Crystal; Symmetry; Case; Functional; Remark; Result; experiment
Sc₇YN₈; Cmmm; -; DFT (PBE); doubtful: it includes the strain energy of another functional's geometry; formation energy -1.92 eV atom⁻¹; -
ordered In₀.₇₅Ga₀.₂₅P; P-43m; same cell size and shape as In₃GaAs₄; PBE0; -; theoretical band-gap energy 1.71 eV; In0.75Ga0.25P (P63mc): band gap = 1.6 eV (nanostructure, 10 K, photoluminescence assigned to band-to-band emission)
Ru₂CoNiAl₄; Cmmm; (001)-plane biaxial strain: -3%; DFT (r2SCAN); -; V/N 12.1 Å3/atom; -
ordered Si₀.₅Sn₀.₅; P6₃/mmc; -; PET-OMat-S (machine-learned potential); -; V/N 23.3 Å3/atom; -
In4SbAs3; P3m1; -1.6% biaxial strain in the (0001) plane; GFN1-xTB (tight binding); -; V/N 29.1 Å3/atom; -
wurtzite aluminum nitride; P6₃mc; +1.5% strain applied along the [11-20] axis; HSE06@PBE; -; theoretical minimum direct band gap 5.422 eV; unstrained AlN (wurtzite, P63mc): band gap = 6.1 eV (single crystal, 1.7 K, optical reflectance plus estimated exciton binding energy)
BiGaSeTe₂; R3m; -; PBE+D3(BJ); -; lowest zone-center optical phonon frequency (negative if imaginary) 28.26 cm-1; -
4H-zinc sulfide; -; (0001)-plane biaxial strain: -1.6%; WC; -; theoretical band-gap energy 1.88 eV; unstrained ZnS (4H, P63mc): band gap = 3.85 eV
thorium tritelluride; -; 2D form; DFT (r2SCAN); -; conduction band minimum below the vacuum level 4.72 eV; -
HfVCN; P3m1; -; SevenNet-l3i5 (machine-learned potential); -; formation energy -0.96 eV atom⁻¹; -
cubic strontium zirconate; Pm-3m; -; GW (G0W0 from PBE); -; theoretical minimum direct band gap 5.185 eV; -
Bh CoPt; -; -; SevenNet-l3i5 (machine-learned potential); -; lowest zone-center optical phonon frequency (negative if imaginary) 95.77 cm-1; -
Si2CO6; C222; -; DFT (PBE); -; formation energy -2.05 eV atom⁻¹; -
GeZrTi₂O₈; Imm2; -; LAK; -; hole eff. mass (directional harmonic avg.) 1.989 m₀; -
h-boron nitride; P6₃/mmc; -; B3LYP; -; theoretical band-gap energy 5.19 eV; band gap = 6.4 eV (hexagonal, approximate)
L10 NiPt; -; -; DFT (PBEsol); without LO-TO splitting; highest-frequency Γ mode without LO–TO splitting 248 cm-1; -
BaSrZr2S6; P-6m2; at 1 GPa; DFT (PBE); -; "length of lattice vector a 6.796 angstrom; lattice parameter c 6.200 angstrom; density 4.016 g/cm³; average nearest-neighbor distance ⟨dNN⟩ 2.723 angstrom; distance from barium to the closest atom in its first coordination shell 3.399 angstrom; distance from Ba to its farthest first-shell neighbor 3.633 angstrom"; -
FePt₂Ni; P4/mmm; shear strain of +2.25% between the [100] and [001] directions; TPSS; -; theoretical band-gap energy 0.00 eV; -
HfNbP₂; P-3m1; P-3m1 site ordering, fraction of unlike pairs = 25%; PET-MAD-S 1.6 (machine-learned potential); -; "Hill shear modulus 82.77 GPa; Hill Young's modulus EH 210.7 GPa; maximum zone-centre vibrational frequency of the computational cell 417.4 cm-1; energy difference ΔE with respect to the P-6m2 ordered configuration 8.125 meV atom⁻¹"; -
HfW₂VO₈; P-4m2; -; LAK; -; net magnetization 0.14 μ_B/atom; -
ZrSiGe₂; Cm; -; DFT (PBE); -; Zr-site bond length averaged over the 4 nearest neighbours 2.782 angstrom; -
ZnSb₂; Pa-3; -; MACE-MPA-0 (machine-learned potential); -; V/N 25.5 Å3/atom; -
beta-tin nitride; -; -; PBE0@PBE; -; theoretical band-gap energy 1.95 eV; Sn3N4 (γ, spinel, Fd-3m): band gap = 1.55 eV
ScB2As3; P-3m1; -; DFT (LDA); -; formation energy 0.08 eV atom⁻¹; -